Crystal; Symmetry; System; Theory; Remark; Result; lab value
Ba3Y2O5F2; I4/mmm; -; r2SCAN; -; formation energy -3.58 eV/atom; -
hafnium tantalum tin boride (HfTaSnB3); Cmcm, no. 63; -; r2SCAN; -; theoretical bandgap 0.00 eV; -
copper magnesium titanium telluride (Cu2MgTiTe4); P-42m, no. 111; -; r2SCAN+rVV10; -; "calculated density 5.16 g/cm³; decomposition energy ΔEd (compound minus competing phases) 159 meV atom⁻¹; cohesive energy Ec 3.59 eV/atom"; -
scandium vanadium oxide (Sc2VO5); P2_1/m, no. 11; -; r2SCAN+U; the magnetic order is undecided; "largest atomic magnetic moment 0.77 μB; μ_0M_s 0.12 T; energy of the lowest non-ferromagnetic order relative to the ferromagnetic state 0.0 meV per magnetic atom"; -
lithium aluminum carbide (LiAlC); F-43m, no. 216; -; r2SCAN+rVV10; -; "shear modulus G 147 GPa; elastic modulus (E) 326 GPa"; -
hafnium platinum tin germanide (Hf2Pt2SnGe); R3m, no. 160; (0001) face; r2SCAN+rVV10; -; γ_surf 2.01 J m⁻²; -
Fe4Sb2O9; Pbam; (110) surface; r2SCAN; -; γ_surf 0.87 J m⁻²; -
(0001) nickel(II) molybdate surface; R-3, no. 148; -; HSE06, as a correction to r2SCAN+U+rVV10; -; "HSE06 ionization potential 9.53 eV; hybrid-functional (HSE06) electron affinity at the most stable facet 5.42 eV"; -
RbCa3FeTa3O13; P2_1, no. 4; -; r2SCAN; -; theoretical bandgap 0.64 eV; -
CaAu3Ta6Nb5O30; R3, no. 146; -; the study of doping limits (r2SCAN, against HSE06's band edges); -; p-type dopability limit above the valence band edge -0.23 eV; -
zinc fluorogermanate; R-3, no. 148; -; r2SCAN; -; net magnetic moment μ 0.00 Bohr magnetons per atom; -
copper antimonide (Cu5Sb2); R-3m, no. 166; -; r2SCAN; -; K0 38 GPa; -
HfTi3CN3; R3m, no. 160; -; r2SCAN; -; net magnetic moment μ 0.00 Bohr magnetons per atom; -
Pd2TiIn; Fm-3m; -; r2SCAN; -; formation energy -0.62 eV/atom; -
calcium iron oxide (Ca4Fe14O25); R32, no. 155; (10-17) face; r2SCAN+U; may be polar; γ_surf 1.00 J m⁻²; -
titanium zinc oxide (Ti3Zn2O); P4_132, no. 213; -; r2SCAN; -; V/N 13.2 Å³ per atom; -
calcium dysprosium oxide (CaDy2O4); Fd-3m, no. 227; -; r2SCAN+rVV10; -; "electron density-of-states effective mass 0.49 m_0; m*_DOS,h 8.36 m_0; closest approach in energy of the next band to the lowest conduction band in the vicinity of the CBM 0.03 eV; electron effective mass in the lightest direction 0.48 m_0; m*e along the heaviest axis 0.48 m_0; splitting between the spin-up and spin-down conduction band minima 0.00 eV"; -
(001) MoAs2S surface; P-1, no. 2; slab: large; r2SCAN; -; "r²SCAN adsorption energy of H -0.65 eV; *OH adsorption energy ΔE from r2SCAN -0.37 eV; E_ads(H) − E_ads(OH) (r²SCAN) -0.28 eV"; -
TaGeSb; P4/nmm, no. 129; -; revTPSS; -; "calculated density 11.05 g/cm³; DOS at EF 0.30 per eV per atom"; -
gallium titanium nitride (GaTi8N4); I4/m, no. 87; -; r2SCAN; -; K0 181 GPa; -
titanium molybdenum gallium boride (TiMo2Ga2B4); Immm, no. 71; -; r2SCAN; -; net magnetic moment μ 0.00 Bohr magnetons per atom; -
(100) CaMg3Cd4Ge8N16 surface; P1, no. 1; against: water; HSE06, as a correction to r2SCAN+rVV10; from the mean of two faces 0.7 eV apart; "HSE06 ionization potential 6.06 eV; E_vac − EC (HSE06) 3.01 eV"; -
cesium potassium barium oxide (CsKBa4O5); P2/m, no. 10; (001) face; band alignment in G0W0 (on r2SCAN's bands); -; "quasiparticle ionisation energy (IE) from G_0W_0 2.41 eV; E_vac − E_CBM (G0W0, most stable face) -0.24 eV"; -
half-Heusler hafnium nickel stannide; F-43m, no. 216; -; r2SCAN+rVV10; -; V/N 18.5 Å³ per atom; volume = 18.76 Å³/atom (diffraction)
Zr4Pd3CuSn4 intermetallic; P-43m, no. 215; -; r2SCAN; -; K0 125 GPa; -
strontium nickel oxide (Sr4NiO6); R-3c, no. 167; -; r2SCAN; -; formation energy -2.49 eV/atom; -
lithium hafnium titanium oxide (Li2Hf2Ti2O9); P-3c1, no. 165; -; r2SCAN; -; V/N 11.4 Å³ per atom; -
yttrium silicide (Y2Si3); Cmcm, no. 63; -; r2SCAN; -; "shear modulus G 54 GPa; elastic modulus (E) 135 GPa"; -
Ca3GeO; R-3m; -; HSE06; -; net magnetic moment μ 0.00 Bohr magnetons per atom; -
TaNbN2; P-6; -; r2SCAN; -; K0 317 GPa; -
SrGa2SeS3; Fddd; (110) surface, another cut; r2SCAN; -; γ_surf 0.58 J m⁻²; -
Na2Fe3O6; C2/m; (10-1) surface; r2SCAN+U+rVV10; -; γ_surf 0.67 J m⁻²; -